Calculated properties

Task: estimate the r2SCAN+rVV10 result for orthorhombic Ni4Pd5 (space group Immm).
Answer: largest local moment 1.04 μB, saturation magnetization 0.52 T, absolute spin polarisation at the Fermi level 72 % and energy gain of the FM state over the most stable alternative spin configuration 23 meV per magnetic atom

Q: What does r²SCAN give for monoclinic ZnNi4O5 (space group C2/m)?
A: The largest local moment is 1.59 μB, the saturation magnetization is 0.00 T and the energy gain of the FM state over the most stable alternative spin configuration is -124 meV per magnetic atom.

Q: What does r²SCAN give for monoclinic Fe5Ga2Si (space group C2/m)?
A: The largest local moment is 2.77 μB, the saturation magnetization is 1.50 T and the absolute spin polarisation at the Fermi level is 38 %.

Q: What does r²SCAN give for tetragonal SrMn2P2 (space group I4/mmm)?
A: The largest local moment is 3.63 μB, the saturation magnetization is 0.00 T and the energy gain of the FM state over the most stable alternative spin configuration is -465 meV per magnetic atom.

Task: estimate the r2SCAN+rVV10 result for hexagonal niobium disulfide (NbS2) (space group P-6m2) (remark: the magnetic order is undecided).
Answer: largest local moment 0.46 μB, saturation magnetization 0.16 T, absolute spin polarisation at the Fermi level 72 % and energy gain of the FM state over the most stable alternative spin configuration 1 meV per magnetic atom

Q: What does r2SCAN+U give for quadruple perovskite LaCu3Cr4O12?
A: The largest local moment is 2.22 μB, the saturation magnetization is 0.00 T and the energy gain of the FM state over the most stable alternative spin configuration is -96 meV per magnetic atom.
In experiments on it, the ordered moment is 1.6 μB (for Cr, 5 K, neutron powder diffraction).

Task: estimate the r²SCAN result for orthorhombic La3CoZn (space group Pmc2_1).
Answer: largest local moment 0.06 μB, saturation magnetization 0.00 T, absolute spin polarisation at the Fermi level 15 % and energy gain of the FM state over the most stable alternative spin configuration 11 meV per magnetic atom

Task: estimate the r²SCAN result for cubic Nb6AlSn (space group Pm-3) (remark: the magnetic order is undecided).
Answer: largest local moment 0.11 μB, saturation magnetization 0.11 T, absolute spin polarisation at the Fermi level 6 % and energy gain of the FM state over the most stable alternative spin configuration 1 meV per magnetic atom